DFT results

CoF4Fe (Cmmm), under uniaxial strain of -0.8% in the [010] direction by SevenNet-0 (machine-learned potential) → cell volume per atom 12.5 Å3/atom
Eu2Se3Zn (I4/mmm) by rev-vdW-DF2 → cell volume per atom 26.0 Å3/atom
Ruddlesden-Popper Ba2SnO4 (I4/mmm), +1.5% biaxial strain in the (001) plane by DFT (PBEsol) → cell volume per atom 16.8 Å3/atom; vs experiment: unstrained Ba2SnO4 (I4/mmm): volume 16.17 Å³/atom (diffraction)
orthorhombic perovskite KNbO3 by PET-MAD-S 1.6 (machine-learned potential) → cell volume per atom 13.1 Å3/atom; vs experiment: volume 12.94 Å³/atom (diffraction)
CuH2O2P (C2/m) by PBE+D4 → cell volume per atom 11.5 Å3/atom
GeBr4 (P-43m), +1.5% biaxial strain in the (001) plane by DFT-LDA → cell volume per atom 32.2 Å3/atom; vs experiment: unstrained GeBr4 (P21/c): volume 34.68 Å³/atom (93 K, diffraction)
Ba2O6SnZr (Fm-3m) by DFT (PBE) → cell volume per atom 14.9 Å3/atom
ordered PbS0.375Se0.625 (Pm) by r2SCAN meta-GGA → cell volume per atom 28.5 Å3/atom
CoPt2Si6 (P-3m1) by SevenNet-l3i5 (machine-learned potential) → cell volume per atom 14.8 Å3/atom
ZrPtSi2 (Pmn21), +2.4% biaxial strain in the (010) plane by PET-OMat-S (machine-learned potential) → cell volume per atom 16.3 Å3/atom
FeNi (P4/nmm), +2% (110) biaxial strain by PET-OMat-S (machine-learned potential) → cell volume per atom 11.3 Å3/atom; vs experiment: unstrained FeNi (P4/mmm): volume 11.49 Å³/atom (diffraction)
Ca2HgSb (Fm-3m), +3% (111) biaxial strain by PET-OMat-S (machine-learned potential) → cell volume per atom 29.4 Å3/atom
ordered HgSe0.75Te0.25 (Cm) by DFT (PBEsol) → cell volume per atom 29.3 Å3/atom
CaO4Ti2 (Cmcm) by DFT (PBE) → cell volume per atom 10.9 Å3/atom; vs experiment: volume 10.87 Å³/atom (diffraction)
MgO2Sn (P2_1/m), under uniaxial strain of -0.5% in the [010] direction by MACE-MPA-0 (machine-learned potential) → cell volume per atom 16.5 Å3/atom
K2Te (Fm-3m) by MACE-MPA-0 (machine-learned potential) → cell volume per atom 46.4 Å3/atom; vs experiment: volume 46.50 Å³/atom (diffraction)